Computed values

* orthorhombic CoFe (Amm2, orthorhombic): PBE volume 11.4 Å^3/atom; vs experiment: CoFe (Pm-3m): volume 11.66 Å³/atom (diffraction)
* lonsdaleite-type Sn: PBEsol volume 34.8 Å^3/atom; vs experiment: Sn (I41/amd): volume 27.05 Å³/atom (diffraction)